At the DFT (r2SCAN) level, the (10-12) surface of Sc2Fe3Si (space group P63/mmc) shows a WF of 3.3 eV.
According to r2SCAN+U, monoclinic Na2Ni3O5 (space group C2/m, no. 12) has a K0 of 140 GPa.
According to DFT-PBEsol, tetragonal GeMn8 (space group I4/mmm, no. 139) has a magnetization M of 0.0 μ_B/atom.
At the anisotropic Eliashberg theory in PBEsol level, monoclinic OZn2Zr4 (space group C2/m, no. 12) shows a Tc (aniso. Eliashberg) of 5.5 K.
According to r2SCAN+rVV10, LiSn2Te3 (space group P-3m1) has a reflectivity difference ΔR between polarisations at λ = 1064 nm of 5 points.
Experimentally, BiFS2Sr (P4/nmm) has a volume of 22.98 Å³/atom (300 K, diffraction). According to r2SCAN+rVV10, tetragonal BiFS2Sr (space group P4/nmm, no. 129) has a volume per atom of 23 Å3/atom.
At the DFT (r2SCAN) level, the (001) facet of tetragonal Bi2O3 (bismuth trioxide) (space group P-42_1c, no. 114) shows a surface formation energy of 0.4 J m⁻².
At the G0W0@r2SCAN level, alpha-niobium hemicarbide (space group Pnma, no. 62) shows a hot-electron lifetime at 2 eV (G0W0) of 10.0 fs, a single-shot GW inelastic MFP of excited electrons at 2 eV of 4.8 nm, a single-shot GW inelastic MFP of excited electrons at 5 eV of 0.6 nm, a G0W0 quasiparticle lifetime of holes 2 eV below the Fermi level of 4.9 fs and a G0W0 hole inelastic mean free path at 2 eV of 1.3 nm.
According to r2SCAN+DMFT at 600 K with a fixed double counting, paramagnetic, from the conductivity under 0.5 eV, monoclinic FeMnSi2 (space group P2_1, no. 4) has a plasma energy from the DMFT conductivity integrated up to 0.5 eV of 2.70 eV.
According to DFT (r2SCAN), Ta4Al3 (space group P6/mmm) has a formation enthalpy of -0.3 eV/atom.
According to hybrid DFT (HSE06), defect chalcopyrite Al2HgTe4 has a valence band complexity factor Nv*K* from HSE06 of 0.7, a smallest principal hole effective mass (HSE06) of 0.52 m_e, a largest principal hole effective mass (HSE06) of 0.74 m_e, a min[E_VB1(k) − E_VB2(k)] for the top two valence bands near the VBM (HSE06) of 0.08 eV, an assured hole Fermi surface complexity factor (HSE06) of 0.7 and an assured DOS mass md* for holes from HSE06 of 0.48 m_e.
According to DFT-PBEsol, rhombohedral Pd2Y3 (space group R-3, no. 148) has an intrinsic (phonon-limited) resistivity along the easy transport direction at room temperature of 185.76 μΩ·cm, a ρ_max/ρ_min over crystal directions of 1.23, a Ziman resistivity ρe-ph at T = 77 K of 45.02 μΩ·cm, a phonon-limited TCR at room temperature of 0.343 % per K, an electron mean free time in the Drude model at room temperature of 6.4 fs and a Drude plasma frequency ωp from PBEsol of 1.90 eV.
According to DFT (r2SCAN), Ti3GaN (space group Cmcm) has an intrinsic London penetration depth from r²SCAN, with any correction for spin-orbit coupling of 62 nm, a ξ0 (clean limit, r2SCAN + any SOC correction) of 1321 nm, a λ⟨ω²⟩ of 409 meV² and a logarithmic average phonon frequency ω_log in r2SCAN, including any spin-orbit correction of 27.4 meV.
At the DFT (r2SCAN) level, hexagonal MnNb3S6 (space group P6_322, no. 182) shows a reflectivity difference ΔR between polarisations at λ = 633 nm of 12 points, a mean interband contribution to Im ε between 800 and 2500 nm of 1.6, a ⟨σ_abs⟩/V over the 700–1350 nm band for a small sphere in H₂O of 1.36 μm² per μm³ and a ⟨σ_abs⟩/V over the 400–700 nm band for a small sphere in H₂O of 8.2 μm² per μm³.
At the DFT (r2SCAN) level, Li3FeF6 (space group R-3) shows an integrated intensity of the strongest infrared band of 639 km/mol per formula unit, a total IR intensity per unit volume of 32.36 km/mol per Å³, a strongest IR peak intensity normalized to the sum of all IR intensities of 19 % and a frequency of the highest optical mode at q = 0 neglecting LO–TO splitting of 559 cm^-1.
At the DFT (r2SCAN) level, orthorhombic LiS4Sc3 (space group Cmmm, no. 65) shows a mass density of 3.19 g/cm^3, a ΔE vs. competing phases of -2 meV atom⁻¹, an energy of cohesion of 5.28 eV/atom and a DOS at the Fermi level of 0.36 per eV per atom.